Task: estimate the revPBE result for cubic boron phosphide ([111] axis strained by -3%, remaining dimensions unchanged).
Answer: calculated smallest direct gap 3.104 eV
When BP (F-43m) is measured, the smallest direct gap is 4.25 eV (film, photo- and electroreflectance).

Task: estimate the HSE06@PBE result for hexagonal ordered Si0.5Sn0.5 (P-6m2).
Answer: calculated smallest direct gap 0.613 eV

Q: What does hybrid DFT (HSE06) give for cubic niobium iron antimonide (F-43m) (pressurized to 6 GPa)?
A: The calculated smallest direct gap is 2.090 eV.

Q: What does DFT-LDA give for InAlP2 (P3m1)?
A: The calculated smallest direct gap is 1.570 eV.
When Al0.5In0.5P (alloy, F-43m) is measured, the smallest direct gap is 2.69 eV (film, 5 K).